Computed values

At the LAK level, AlB2-type TiB2 (P6/mmm) shows a heat of formation of -1.07 eV atom⁻¹. Experimentally, it has a formation enthalpy of -323.84 kJ/mol, or -1.1188 eV/atom (AlB2 type, 298 K).

At the DFT (PBEsol) level, Ruddlesden-Popper Sr2SnO4 (I4/mmm) shows a theoretical VBM–CBM gap of 2.89 eV. Experiment gives Sr2SnO4 (Cmce) an optical gap of 4.6 eV (roughly, at an unstated temperature, by optical absorption).

According to DFT (PBEsol), Al4 As1 P1 Sb2 (Cm) (+1% (100) biaxial strain) has a lattice constant a of 13.74 Å, a lattice constant b of 4.190 Å, a lattice parameter c of 7.253 Å, a D_calc of 3.695 g/cm3, an average nearest-neighbor distance of 2.481 Å and a smallest first-neighbour distance of arsenic of 2.463 Å.

At the SCAN level, In1 S1 (Pnma) (remark: doubtful: it includes the strain energy of another functional's geometry) shows an energy difference ΔE with respect to the Pnnm phase of 118.4 meV atom⁻¹.

According to DFT (PBEsol), Cu1 Ir1 (P-6m2) (remark: without LO-TO splitting) has a highest optical phonon frequency at Γ of 248 cm-1.

According to DFT (r2SCAN), O8 Si1 Sn1 Zn4 (F-43m) has a lattice constant a of 8.426 Å, a D_calc of 5.955 g/cm3 and an average nearest-neighbor distance of 1.880 Å.

According to DFT (PBEsol), L10 VIr (P4/mmm) (-0.75% (001) biaxial strain) has a cell volume per atom of 13.4 Å3/atom. In experiments on unstrained VIr (P4/mmm), the volume is 13.79 Å³/atom (diffraction).

According to DFT-LDA, In1 N6 Sc5 (C2/m) (+3% (001) biaxial strain) has a hole conductivity effective mass (directional harmonic mean) of 0.551 m₀.

According to vdW-DF-cx, La2FeAlO6 (R-3) (+3% biaxial strain in the (0001) plane) has a net spin moment of 0.49 μB/atom.

According to LAK, Ga4 In1 Sb5 (I-4m2) has a cell volume per atom of 32.1 Å3/atom.

At the PET-OMat-S (machine-learned potential) level, Nb1 Si4 Ta1 V2 (Pmmm) shows a cell volume per atom of 14.5 Å3/atom.

At the DFT (PBE) level, Ba1 Ca1 O4 V1 (I4mm) (remark: doubtful: it includes the strain energy of another functional's geometry) shows a heat of formation of -2.79 eV atom⁻¹.